Q: What does Tersoff (force field) give for SiGe (P-4m2) (+3% uniaxial strain along [100])?
A: The V/N is 22 Å³ per atom.

Q: What does optB88-vdW give for Ag2O3 (silver(III) oxide) (Fdd2) (remark: doubtful: it relaxed to a cell whose proportions differ from the given one's by over 8%)?
A: The V/N is 13 Å³ per atom.
Experiment gives Ag2O3 (Fdd2) a volume of 12.36 Å³/atom (diffraction).

Task: estimate the DFT (PBEsol) result for RbMnSe2 (I-4m2).
Answer: V/N 27 Å³ per atom

Q: What does mBEEF give for Ca2MgPd2 (Immm)?
A: The V/N is 23 Å³ per atom.

Q: What does rev-vdW-DF2 give for Zr2GeN (P6_3/mmc)?
A: The V/N is 16 Å³ per atom.

Task: estimate the vdW-DF3-opt2 result for RbNaAg2Te2 (P-3m1).
Answer: V/N 29 Å³ per atom

Q: What does hybrid DFT (HSE06) give for PtPd2In3 (P4/mmm)?
A: The V/N is 18 Å³ per atom.

Q: What does r²SCAN+rVV10 give for Ir2SeSF2 (Pm)?
A: The V/N is 16 Å³ per atom.

Task: estimate the r²SCAN+D3(BJ)-ATM result for MgZn5O6 (P-3m1) (at 3 GPa).
Answer: V/N 9 Å³ per atom

Task: estimate the DFT (PBEsol) result for NiCuSb2 (P-3m1).
Answer: V/N 18 Å³ per atom
As measured, it has a volume of 18.26 Å³/atom (diffraction).

Q: What does TM give for HfTaPt4 (Cmmm)?
A: The V/N is 16 Å³ per atom.

Task: estimate the hybrid DFT (HSE06) result for C2SiGe3 (Imm2).
Answer: V/N 15 Å³ per atom

Q: What does PET-OMAD-S (machine-learned potential) give for In2SiO5 (Cmcm)?
A: The V/N is 12 Å³ per atom.

Task: estimate the hybrid DFT (HSE06) result for CaPdAl (P4/nmm).
Answer: V/N 22 Å³ per atom

Q: What does optB86b-vdW give for PdSnS4 (C2/m)?
A: The V/N is 20 Å³ per atom.

Q: What does DFT (r2SCAN) give for Cu2AlInSeSTe2 (P1)?
A: The V/N is 25 Å³ per atom.